{"compound": "TaSe2", "space_group": "C2/m", "method": "r2SCAN+rVV10", "volume [Å3/atom]": 22, "expt.": "TaSe2 (P63/mmc): volume 21.58 Å³/atom (diffraction)"}
{"compound": "Ta4Ag2O11", "space_group": "R-3c", "method": "r2SCANh", "calculated bandgap [eV]": 3.8, "expt.": "band gap 3.9 eV (powder)"}
{"compound": "Nb2Ta3O11ClF", "space_group": "Cmcm", "method": "r2SCAN+D4", "remark": "the magnetic order is undecided", "site magnetic moment (max.) [μB]": 0.28, "μ0M [T]": 0.03, "magnitude of the spin polarization at the Fermi level [%]": 39, "energetic preference for ferromagnetism over the lowest-lying alternative ordering [meV per magnetic atom]": 0.0}
{"compound": "Co2HfScSi2", "space_group": "Pmn2_1", "method": "DFT-r2SCAN", "shear elastic modulus [GPa]": 97, "Young modulus [GPa]": 240}
{"compound": "VAlO3", "space_group": "R-3", "system": "double counting: following, kelvin: 1000, wavelength: 633", "method": "r2SCAN+DMFT at 1000 K with no U on the anions, paramagnetic, from the conductivity under 0.5 eV", "effective plasma frequency ωp from the DMFT optical spectral weight below 0.5 eV [eV]": 1.35}
{"compound": "AlGeAsO6", "space_group": "P42nm", "method": "G₀W₀@r2SCAN (with r2SCAN's spin-orbit coupling added)", "minimum vertical band gap from one-shot GW with spin-orbit coupling [eV]": 4.86, "lowest direct bandgap relative to the fundamental bandgap (one-shot GW with spin-orbit interaction) [eV]": 0.00}
{"compound": "Ir4GaZnTe4", "space_group": "P-3m1", "method": "DFT-r2SCAN", "volume [Å3/atom]": 22}
{"compound": "(110) pyrochlore In2Ge2O7 surface", "method": "DFT-r2SCAN", "remark": "may be polar", "surface energy γ [J m-2]": 1.7}
{"compound": "MoTaTi2C4", "space_group": "P6_3/mmc", "method": "DFT-r2SCAN", "volume [Å3/atom]": 10}
{"compound": "Ra2P2S6", "space_group": "P21/c", "method": "DFT-r2SCAN", "ρ_calc [g/cm³]": 4.29, "ΔE vs. competing phases [meV per atom]": -63, "crystal binding energy relative to isolated atoms [eV atom⁻¹]": 4.10}
{"compound": "PdSn2", "space_group": "P4/mbm", "system": "(101) surface", "method": "DFT-r2SCAN", "surface energy γ [J m-2]": 0.7}
{"compound": "Sr21B6N20", "space_group": "Pm", "system": "neutral N vacancy defect (Vac_N), N-rich", "method": "DFT-r2SCAN", "E_form [eV]": 0.5}
{"compound": "Mo2TaB2", "space_group": "P4/mbm", "method": "r2SCAN+rVV10", "ρ_calc [g/cm³]": 11.18, "ΔE vs. competing phases [meV per atom]": 94, "crystal binding energy relative to isolated atoms [eV atom⁻¹]": 7.06, "DOS at EF [per eV per atom]": 0.48}
{"compound": "GdLiGe30Te24Se8", "space_group": "Cm", "method": "DFT-HSE06", "calculated bandgap [eV]": 0.7}
{"compound": "Bi2Ba4O", "space_group": "I4mm", "system": "neutral Ba vacancy defect (Vac_Ba), Ba-rich", "method": "r2SCAN+rVV10", "E_form [eV]": 3.0}
{"compound": "Cr2RbTe4", "space_group": "R-3m", "method": "r2SCAN+D4", "magnetization M [μB/atom]": 0.0}
{"compound": "AlOF", "space_group": "Pnma", "method": "r2SCAN+rVV10", "volume [Å3/atom]": 10}
{"compound": "TiHf2RbN4", "space_group": "R3m", "method": "DFT-r2SCAN", "formation enthalpy [eV atom⁻¹]": -1.5}
{"compound": "Mg10Mn3O16", "space_group": "Pmmm", "method": "r2SCAN+U", "volume [Å3/atom]": 10}
{"compound": "La2Ba2GeS3", "space_group": "Pmma", "method": "r2SCAN+rVV10", "magnetization M [μB/atom]": 0.0}
{"compound": "GaP6N11", "space_group": "Cm", "method": "r2SCAN+rVV10", "magnetization M [μB/atom]": 0.0}
{"compound": "(210) NdAgCs2Cl6 surface", "space_group": "Fm-3m", "method": "r2SCAN+rVV10", "surface energy γ [J m-2]": 0.3}
{"compound": "NbCrO4", "space_group": "I4_1md", "method": "r2SCAN+U", "calculated bandgap [eV]": 2.3, "expt.": "NbCrO4 (alloy, P42/mnm): band gap 2.39 eV (UV-vis diffuse reflectance)"}
{"compound": "KAgMgSnO4", "space_group": "P21/c", "method": "DFT-HSE06", "calculated bandgap [eV]": 2.9}